DFT results

formula; symmetry; theory; atomic volume [Å³/atom]; expt.
LaScNi₂Si₄ (lanthanum scandium nickel silicide); #38; r2SCAN; 16.4; -
CaH₂P₄O₁₂; #14; r2SCAN; 12.9; volume = 12.79 Å³/atom (diffraction)